Simulation summary

crystal; space group; case; functional; remark; result; measured
BiLiRb₂Cl₆; P4/mmm, no. 123; -; DFT (PBE); -; computed smallest direct gap 1.151 eV; -
RuBiO₃; R3c, no. 161; +1.5% (0001) biaxial strain, out-of-plane dimension fixed; MACE-MPA-0 (machine-learned potential); -; "energy relative to the unstrained cell 6.134 meV/atom; mean in-plane stress, positive in tension 4.900 GPa"; -
niobium disulfide; -; sheet; DFT (PBEsol); -; work function 6.11 eV; -
Sr2GaTaO6; Fm-3m; +3% biaxial strain in the (110) plane, other dimensions held; PET-OMat-S (machine-learned potential); -; "energy relative to the unstrained cell 24.96 meV/atom; mean in-plane stress, positive in tension 9.731 GPa"; -
VHfO₄; Pc, no. 7; (001) plane strained biaxially by -2%; PET-OMat-S (machine-learned potential); -; "energy relative to the unstrained cell 9.708 meV/atom; mean in-plane stress, positive in tension -7.238 GPa"; -
PdFe₂MnB₂; Cmm2, no. 35; -; DFT (PBEsol); -; formation energy -0.22 eV/atom; -
GaAlNSb; Pmm2; -; DFT (PBE); -; volume 19.1 Å³/atom; -
Y2CoAg; P4/mmm; -; DFT-LDA; -; "density of states within about 0.2 eV of the Fermi level 0.894 states/eV per atom; mean Fermi velocity 3.696 10⁵ m/s; spin polarisation near the Fermi level -5.66 %; largest spin moment on one atom 0.270 μB"; -
WNbRbO₆; Imma, no. 74; -; DFT (PBEsol); -; "density 5.466 g/cm³; mean distance to the nearest neighbour 2.047 Å; lattice constant a 7.292 Å; lattice constant b 7.350 Å; lattice constant c 10.39 Å; mean distance from the Rb site to its 18 nearest neighbours 3.570 Å"; -
zincblende SiGe; -; -; CHGNet 0.3.0 (machine-learned potential); -; volume 22.1 Å³/atom; -
Sn₂SSe; Amm2, no. 38; -; DFT-LDA; doubtful: it includes the strain energy of another functional's geometry; formation energy -0.38 eV/atom; -
AlGa₂Sb₃; P3m1, no. 156; -; DFT-LDA; -; computed band gap 0.29 eV; -
GeSb₂Se₂Te₂; I4̄m2, no. 119; -; WC; -; volume 29.1 Å³/atom; -
ZrHf₂CN₂; I4/mmm, no. 139; -; rSCAN; -; computed band gap 0.00 eV; -
KRbH₂; P4/mmm, no. 123; -; DFT (PBE); without LO-TO splitting; highest zone-center phonon frequency 626 cm-1; -
titanium; Fm3̄m, no. 225; -; DFT (r2SCAN); -; "elastic constant C44 66.48 GPa; Poisson's ratio (Hill average) 0.343; longitudinal speed of sound in a polycrystal 5.985 km/s; transverse speed of sound in a polycrystal 2.927 km/s; elastic Debye temperature 378.0 K"; "Ti (P63/mmc): longitudinal speed of sound = 6.1 km/s (isotropic), Debye temperature = 430 K (approximate value); Ti (hcp, P63/mmc): transverse speed of sound = 3092 m/s (polycrystal); Ti (α hcp, P63/mmc): Poisson's ratio = 0.32"
PdCoRuSi₆; Imm2, no. 44; -; DFT-LDA; doubtful: it includes the strain energy of another functional's geometry; formation energy -0.43 eV/atom; -
Bi₂GdO₄Br; P4/mmm, no. 123; -; DFT-LDA; -; net magnetic moment 0.88 μB/atom; -
OsO3; Pm-3m; -; LAK; -; computed band gap 0.00 eV; -
SnGe₂SeTe₂; P3m1, no. 156; (0001) plane strained biaxially by +1.5%; HSE06@PBE; -; computed smallest direct gap 0.485 eV; -
Al₃PAs₂; C222, no. 21; -; DFT (PBE); -; "hole mass (harmonic mean over directions) 0.265 m_e; energy relative to the I-4m2 order -0.586 meV/atom"; -
HfAl₂SrO₆; R32, no. 155; -; HSE06@PBE; -; computed band gap 5.62 eV; -
NbSn₂VTe₈; P2/m, no. 10; -; DFT (PBE); -; "density of states within about 0.4 eV of the Fermi level 0.660 states/eV per atom; spin polarisation near the Fermi level 21.47 %; largest spin moment on one atom 2.282 μB"; -
MgPb₃S₄; R3̄m, no. 166; -; DFT (PBEsol); -; volume 23.6 Å³/atom; -
Ni₂LiNaO₄; C2/m, no. 12; +2% (001) biaxial strain, out-of-plane dimension fixed; DFT (PBE); doubtful; "density of states within about 0.2 eV of the Fermi level 0.182 states/eV per atom; spin polarisation near the Fermi level 97.47 %"; -
ZrPbCa₂O₆; Fm3̄m, no. 225; -; DFT (PBEsol); without LO-TO splitting; highest zone-center phonon frequency 830 cm-1; -
AlTiB₄; Pmmm, no. 47; -; RPBE; -; density of states within about 0.2 eV of the Fermi level 0.154 states/eV per atom; -
CrKP₂O₇; C2, no. 5; -; PET-OMat-S (machine-learned potential); -; volume 15.9 Å³/atom; -
FeMoB; Fmmm, no. 69; -; DFT (PBE); -; volume 10.8 Å³/atom; -
AlTi₃Ge; Pm3̄m, no. 221; -; r2SCAN+SOC; -; density of states within about 0.2 eV of the Fermi level 0.883 states/eV per atom; -
GaAlO3; Cm; +2% biaxial strain in the (001) plane; DFT (PBEsol); -; "energy relative to the unstrained cell 8.424 meV/atom; mean in-plane stress, positive in tension 6.999 GPa"; -
A15 AuNb₃; -; uniaxial strain ∥ [111]: -3%; PET-OMAD-S (machine-learned potential); -; volume 17.2 Å³/atom; unstrained AuNb3 (Pm-3n): volume = 17.66 Å³/atom (diffraction)